Simulation summary

| Compound | Space group | Case | measured | Functional | Remark | Volume [Å³ per atom] |
|---|---|---|---|---|---|---|
| Au | Fm-3m | -0.8% uniaxial strain along [001] | unstrained Au (Fm-3m): volume = 16.88 Å³/atom (293 K, diffraction) | PBEsol | - | 17 |
| 3R-WS2 | R3m | - | volume = 17.74 Å³/atom (diffraction) | GFN1-xTB (tight binding) | - | 17 |
| KYIn2Bi2 | Pmm2 | at 3 GPa | - | PET-OMat-S (machine-learned potential) | doubtful: it relaxed to a cell whose proportions differ from the given one's by over 8% | 29 |
| alpha-quartz O₂Si | #154 | - | volume = 12.54 Å³/atom (diffraction) | PET-OMAD-S (machine-learned potential) | - | 13 |
| Ga2MnSi | Fm-3m | - | - | PBE | not the ground state | 16 |
| AlBi₂O₆Ru | #225 | under an applied pressure of 6 GPa | - | PBEsol | - | 11 |
| IrLaPb₃ | #107 | - | - | PET-MAD-S 1.6 (machine-learned potential) | - | 28 |
| Ni3Cu3Sb2 | Pmm2 | - | - | PET-OMat-S (machine-learned potential) | - | 14 |
| AgAlPt3O8 | R3m | -1% biaxial strain in the (0001) plane | - | MACE-MPA-0+D3(BJ) (machine-learned potential) | - | 12 |
| Fe₃O₆Rb₄ | #12 | - | - | PBE+U | - | 20 |
| Sc5In2N7 | C2/m | C2/m order with 48% unlike pairs | - | PET-OMat-S (machine-learned potential) | - | 12 |
| Co₂MoRu₄W | #187 | -2% (0001) biaxial strain | - | PET-OMat-S (machine-learned potential) | - | 13 |
| As₄GaIn₅P₂ | #8 | - | - | PBE | - | 28 |
| InLiOTe | #25 | -0.8% (001) biaxial strain | - | LDA | - | 20 |
| Li2ClBr | P3m1 | +2% biaxial strain in the (0001) plane | - | r²SCAN | - | 23 |
| gupeiite (Fe₃Si) | - | - | volume = 11.24 Å³/atom (diffraction) | SevenNet-l3i5 (machine-learned potential) | - | 11 |